Within GGA-PBEsol, Ge3N4 in I-43d is found to have a polycrystalline Poisson's ratio ν (Hill average) of 0.275, a calculated Vickers hardness (empirical relation) of 15.10 GPa, an isotropic aggregate VP of 7.476 km/s, an isotropic aggregate VS of 4.168 km/s and an elastic-constant Debye temperature TD of 615.9 K. In the lab, Ge3N4 (γ, spinel, Fd-3m) shows a Vickers hardness of 28 GPa.
Within mBJ, ScPb2NbO6 in Pmm2 ((010) in-plane biaxial strain of -3%) is found to have a hole effective mass (harmonic mean over directions) of 0.569 m₀.
ordered Hf0.25Zr0.25Ti0.5O2 in Pmm2 (+1.5% shear, axes [001] and [010]) was studied in HSE06 hybrid DFT, where its calculated band gap equals 3.59 eV.
Within GGA-PBE, hafnium oxide (HfO2) in P4_2/nmc is found to have a mean atomic volume of 11.4 A^3/atom. When HfO2 (P21/c) is measured, the volume is 11.53 Å³/atom (diffraction).
Cs2AgYF6 in Fm-3m was studied in SevenNet-l3i5 (machine-learned potential), where its isotropic aggregate VP equals 3.369 km/s, its isotropic aggregate VS equals 1.572 km/s and its elastic-constant Debye temperature TD equals 191.8 K.
ordered W0.5Mo0.5Se0.25Te1.75 in Pm ((001) in-plane biaxial strain of +1%) was studied in PBE+D3(BJ), where its a equals 6.346 Å, its lattice constant b equals 3.486 Å, its lattice parameter c equals 13.19 Å, its calculated density equals 8.761 g/cc, its average nearest-neighbor distance ⟨dNN⟩ equals 2.696 Å and its smallest first-neighbour distance of tungsten equals 2.527 Å.
wurtzite ZnS in P63mc was studied in CHGNet 0.3.0 (machine-learned potential), where its mean atomic volume equals 20.3 A^3/atom. Measurements on it find a volume of 19.81 Å³/atom (diffraction).
Within HSE06+D3(BJ), ZnIn2Se4 in I-4 is found to have a calculated lowest direct bandgap of 1.921 eV. Experimentally, it has a smallest direct gap of 1.82 eV (thiogallate, 300 K, optical).
Li2NbAsO6 in R-3 (constrained to the Li2NbSbO6 lattice) was studied in GGA-PBE, where its electron band mass equals 0.64 m₀.
Within GGA-PBE, HfNiGe2 in Pmmn is found to have a mean atomic volume of 15.9 A^3/atom.
Within DFT-LDA, gold(I) bromide (AuBr) in P4_2/ncm ((001) in-plane biaxial strain of -1.6%) is found to have a calculated lowest direct bandgap of 1.274 eV.
Within HSE06@PBE, ordered W0.5Mo0.5O3 in P4/nmm (external pressure of 2.5 GPa) is found to have a calculated band gap of 1.81 eV.
ordered In0.25Ga0.75Se0.75S0.25 in P3m1 (external pressure of 6 GPa) was studied in rev-vdW-DF2, where its mean atomic volume equals 22.1 A^3/atom.
ZnSnO3 in R32 (at 2.5 GPa) was studied in MACE-MPA-0 (machine-learned potential), where its mean atomic volume equals 11.7 A^3/atom.
Within PET-OMat-S (machine-learned potential), LiBeAs in P4/nmm (+1% uniaxial strain along [100]) (remark: without LO-TO splitting) is found to have an ω_max(Γ) of 550 cm-1.
WMoS3Te in P3m1 (+1% biaxial strain in the (0001) plane) was studied in DFT-LDA, where its calculated lowest direct bandgap equals 1.163 eV.
SrHfN2 in P4/nmm (external pressure of 20 GPa) was studied in GGA-PBEsol, where its a equals 3.851 Å, its lattice parameter c equals 7.758 Å, its calculated density equals 8.492 g/cc, its average nearest-neighbor distance ⟨dNN⟩ equals 2.075 Å and its average Hf-site bond length (5 nearest neighbors) equals 2.042 Å.
ordered K0.5Li0.5Se in P6_3/mmc was studied in DFT-LDA (remark: doubtful: it includes the strain energy of another functional's geometry), where its formation energy from the elements equals -0.88 eV/atom.
ordered In0.5Ga0.5P0.5Sb0.5 in Pmm2 was studied in GGA-PBEsol, where its formation energy from the elements equals -0.12 eV/atom.
Within GGA-PBE, InAl2Sb3 in Imm2 is found to have a bulk modulus B0 of 45 GPa.
Within DFT-LDA, nickel diantimonide (NiSb2) in Pnnm ((010) in-plane biaxial strain of -1.5%) is found to have a calculated band gap of 0.00 eV.
Within revPBE, potassium niobate (KNbO3) in Amm2 (+4.5% shear, axes [001] and [010]) is found to have a strain energy per atom of 0.492 meV atom⁻¹ and a shearing stress of 0.202 GPa.
Within WC, Ti3VO8 in Immm is found to have a magnetization M of 0.08 Bohr magnetons per atom.
HfTi3N4 in C2/m (+1.5% biaxial strain in the (001) plane) was studied in r2SCAN meta-GGA, where its average DOS within approximately ±0.2 eV of the Fermi level equals 0.434 states/eV per atom, its strain energy per atom equals 7.868 meV atom⁻¹ and its mean in-plane normal stress in the tension-positive convention equals 8.304 GPa.
2H-indium arsenide ((0001) in-plane biaxial strain of -4.5%) was studied in GGA-PBE, where its ε⊥ (normal to the (0001) plane) equals 2.520 %.
ordered CuMnAs0.5Sb0.5 in P4mm (-2.4% uniaxial strain parallel to [001]) was studied in DFT-LDA (remark: not the ground state), where its calculated band gap equals 0.00 eV.
Within GGA-PBE, magnesium metagermanate (MgGeO3) in I4/mcm is found to have an electron band mass of 0.29 m₀.
Within GFN1-xTB (tight binding), Ti4NbN5 in I4/m (+3% biaxial strain in the (001) plane) is found to have a strain energy per atom of 20.39 meV atom⁻¹ and a mean in-plane normal stress in the tension-positive convention of 10.81 GPa.
ordered AlP0.5As0.5 in R-3m was studied in GFN1-xTB (tight binding), where its frequency of the lowest Γ-point optical mode (negative values denote imaginary frequencies) equals 156.8 cm-1.
Within PET-MAD-S 1.6 (machine-learned potential), Zr2CN in R-3m ((0001) in-plane biaxial strain of -1%) is found to have a mean atomic volume of 12.4 A^3/atom.
scrutinyite-type tin dioxide (-0.75% uniaxial strain parallel to [100]) was studied in GGA-PBEsol (remark: doubtful), where its mean electronic dielectric constant ε∞ equals 4.823 and its static refractive index n(0) averaged over directions equals 2.196. When unstrained SnO2 (P42/mnm) is measured, the refractive index is 1.997 (at 589 nm). When unstrained SnO2 (rutile, P42/mnm) is measured, the electronic permittivity is 3.92 (low temperature).
Within PBE+D3(BJ), ordered W0.5Mo0.5STe in Pm is found to have a mean atomic volume of 21.9 A^3/atom.